DFT results

half-Heusler RhHfAs, neutral Hf monovacancy, 24-atom simulation cell by HSE06 → calculated width of the largest electronic gap close to EF 0.438 eV, calculated HOMO-LUMO energy gap ΔEHL 0.000 eV
NiLa2GeO6 in C2/m by HSE06 (remark: not the ground state) → calculated width of the largest electronic gap close to EF 4.374 eV, calculated HOMO-LUMO energy gap ΔEHL 4.374 eV, maximum site-projected spin moment 1.739 μ_B
SnSr2O4 in P4_2/ncm by WC → calculated width of the largest electronic gap close to EF 2.801 eV, calculated HOMO-LUMO energy gap ΔEHL 2.801 eV; vs measured: SnSr2O4 (Cmce): optical gap = 4.6 eV (roughly, at an unstated temperature, by optical absorption)
orthorhombic TiCaO3, Zn substitutional on Ca, 1 in every 8 substituted by r2SCAN → calculated width of the largest electronic gap close to EF 3.071 eV, calculated HOMO-LUMO energy gap ΔEHL 3.071 eV; vs measured: undoped TiCaO3 (orthorhombic, Pnma): band gap = 3.6 eV
Sn3Se3S, neutral Se antisite on the Sn site (next to 2 S and 2 Se) in a sheet, 28-atom simulation cell by HSE06 → calculated width of the largest electronic gap close to EF 0.552 eV, calculated HOMO-LUMO energy gap ΔEHL 0.552 eV
8H-CdI2 in P3m1, Te substitutional on I (site 2 of 8), 1 in every 24 substituted by DD-RSH-CAM → calculated width of the largest electronic gap close to EF 1.811 eV, calculated HOMO-LUMO energy gap ΔEHL 1.515 eV, total magnetization of the cell 1 μ_B, maximum site-projected spin moment 0.517 μ_B; vs measured: undoped CdI2 (phase not stated): band gap = 3.5 eV
SrCaZnPAs in Cmc21, Cd substituting for Zn, 1 in 6 by r2SCAN+rVV10 → calculated width of the largest electronic gap close to EF 1.130 eV, calculated HOMO-LUMO energy gap ΔEHL 1.130 eV
FeRbSe2 in C2/c by r2SCAN0 → calculated width of the largest electronic gap close to EF 3.162 eV, calculated HOMO-LUMO energy gap ΔEHL 3.162 eV, maximum site-projected spin moment 3.829 μ_B; vs measured: ordered moment = 2.66 μB (for Fe, moment perpendicular to chain)